Computed values

When Ba2PrNbO6 (P21/c) is measured, the volume is 15.77 Å³/atom (diffraction). With r²SCAN, we obtain for Ba2PrNbO6 [R-3] a volume of 16 Å3/atom.

With r²SCAN, we obtain for tetragonal lithium lanthanum gallium sulfide (Li2LaGaS4) [I-42m, no. 121] a clamped-ion permittivity ε<sub>∞</sub> computed with the r2SCAN functional of 5.69.

Calculations on orthorhombic PuAl<sub>4</sub> [Imma] with r²SCAN yield a highest magnetic moment on any atom of 4.97 μB, a saturation magnetic polarisation J<sub>s</sub> of 0.00 T, a magnitude of the spin polarisation P at the Fermi energy of 0.0 % and an energy of the lowest non-ferromagnetic order relative to the ferromagnetic state of -95 meV per magnetic atom.

With r2SCAN broken-symmetry total energies, we obtain for NV⁻ in 3C-SiC ([¹³C] = 2.75%, [²⁹Si] = 1%) a singlet energy relative to the triplet of 0.20 eV.

Calculations on hexagonal CsPd<sub>2</sub>Cu<sub>2</sub>As<sub>2</sub> [P6<sub>3</sub>/mmc] with r²SCAN yield a crystallographic density D<sub>x</sub> of 7.15 g/cm^3, a ΔE vs. competing phases of 110 meV per atom, a cohesive energy of the solid of 3.50 eV/atom and a total density of states (TDOS) at E<sub>F</sub> of 0.38 per eV per atom.

Calculations on Cs3TlCl4 [Im-3m] with r²SCAN yield a clamped-ion permittivity ε<sub>∞</sub> computed with the r2SCAN functional of 3.25.

With HSE, we obtain for orthorhombic CsBaSb [Pnma] a calculated VBM–CBM gap of 1.9 eV.

With our DFT code (PBEsol), we obtain for MoS2: monolayer MoS2 with 4 O added, structure 34ced9 an energy relative to the starting structure of -0.49 eV.

Experimentally, Ca3Ga2N4 (C2/c) has a density of 4.211 g/cm³ (α, monoclinic, X-ray density). With r²SCAN, we obtain for Ca3Ga2N4 [C2/c] a crystallographic density D<sub>x</sub> of 4.27 g/cm^3, a ΔE vs. competing phases of -36 meV per atom and a cohesive energy of the solid of 4.39 eV/atom.

With our DFT code (PBEsol), we obtain for SiO2: α-quartz with 2 O removed, structure a9a4ad an energy relative to the starting structure of -0.18 eV.

With VASP (PBEsol), we obtain for diamond (C), doped with 10^19 cm⁻³ B and 10^18.5 cm⁻³ P, grown at 1300 °C a log₁₀ of the hole density in cm⁻³ of 16.85, an acceptor energy level of 0.253 eV and a dopant supersaturation of 2.28 eV.

Calculations on tetragonal Bi<sub>2</sub>PoO<sub>4</sub>Cl<sub>2</sub> [I4/mmm] with r2SCAN+rVV10 yield a crystallographic density D<sub>x</sub> of 8.35 g/cm^3, a ΔE vs. competing phases of 21 meV per atom and a cohesive energy of the solid of 3.76 eV/atom.

Calculations on the (001) tetragonal YPdAs surface [P4/nmm] with r2SCAN+rVV10 yield a surface formation energy of 1.0 J m-2.

Calculations on tetragonal praseodymium cobalt boride (PrCo4B4) [P4_2/n, no. 86] with r²SCAN yield a crystallographic density D<sub>x</sub> of 7.45 g/cm^3, a ΔE vs. competing phases of 6 meV per atom and a total density of states (TDOS) at E<sub>F</sub> of 0.39 per eV per atom.

Calculations on orthorhombic CoBrCl [Pmm2] with r2SCAN+rVV10 yield a magnetization M of 0.0 μ_B/atom.

Experimentally, Ni2Si (P63/mmc) has a volume of 10.22 Å³/atom (diffraction). Calculations on Ni2Si [P-62m] with r²SCAN yield a volume of 11 Å3/atom.